Computed values

Within DFT (PBEsol), Y6InAlN8 (C2/m) (+1.5% uniaxial strain along [100]) is found to have a unit-cell parameter a of 22.00 Å, a cell parameter along the b axis of 3.371 Å, a cell parameter along the c axis of 5.829 Å, a density of 6.073 g/cm³, an average nearest-neighbour interatomic distance of 2.335 Å and a minimum distance from Al to its nearest neighbors of 2.211 Å.
Within optB88-vdW, CoAg2 (No. 225) is found to have a mean magnitude of the group velocity on the Fermi surface of 1.743 10⁵ m/s, a spin polarisation near the Fermi level of -82.32 % and a largest local magnetic moment (spin contribution) of 1.727 μ_B.
Ca6ZnCoTi2O12 (No. 155) was studied in DFT (PBEsol), where its V/N equals 12 Å³/atom.
Within DFT (PBE), K3CoGe4 (Pmmn) is found to have a ΔE_f of -0.1 eV/atom.
TaCuAl (Amm2) was studied in DFT (PBEsol), where its electronic density of states near the Fermi level (within about 0.4 eV) equals 0.567 states/eV per atom.
Within DFT (PBEsol), Fe6PtCo (No. 123) ((110) biaxial strain, ε = +3%) is found to have a calculated VBM–CBM gap of 0.0 eV.
Within DFT (PBEsol), CuPt-ordered GaAlAs2 (No. 160) (-0.75% strain applied along the [0001] axis) is found to have a V/N of 23 Å³/atom.
Measurements on CrNi2 (Immm) find a = 2.508 Å (polycrystal, synchrotron XRD, on the paper's own axes). MoPt2-type CrNi2 was studied in DFT (PBEsol), where its density equals 8.909 g/cm³, its average nearest-neighbour interatomic distance equals 2.439 Å, its unit-cell parameter a equals 2.445 Å, its cell parameter along the b axis equals 3.525 Å, its cell parameter along the c axis equals 7.327 Å and its average nearest-neighbor distance at the 12-coordinate Cr site equals 2.459 Å.